formula	symmetry	system	method	remark	result	measured
Al4Cu15	No. 123	+1.5% biaxial strain in the (001) plane	DFT (r2SCAN)	-	calculated band gap 0.0 eV	-
FeBi2ScO6	No. 146	-	DFT (LDA)	not the ground state; doubtful	hole mass (harmonic mean over directions) 3.335 m_e	-
Pd4GeTi	No. 187	at 3 GPa	DFT (PBEsol)	-	volume 15 Å³ per atom	-
BiSb7Te12	No. 160	-	PBE+D3	-	volume 33 Å³ per atom	-
Sn8AuCu	No. 21	-	WC	doubtful	density of states within about 0.2 eV of the Fermi level 0.462 states/eV per atom	-
Ga3InSe3S	No. 156	at 3 GPa	PET-OMat-S+D3(BJ) (machine-learned potential)	without LO-TO splitting	top optical phonon 326 cm⁻¹	-
VSeO4	P21/c	spins ferromagnetic	DFT (r2SCAN)	-	lattice constant b 9.805 Å; lattice constant c 8.051 Å; density 4.157 g/cm³; β of the conventional cell 98.70 °	VSeO4 (P21/c): a = 4.017, b = 9.788, c = 8.001 Å (on the paper's own axes)
TiRh2Mn	No. 225	-	WC	-	density of states within about 0.2 eV of the Fermi level 0.316 states/eV per atom; mean Fermi velocity 3.784 10⁵ m/s; spin polarisation near the Fermi level -17.50 %; largest spin moment on one atom 3.675 μB	-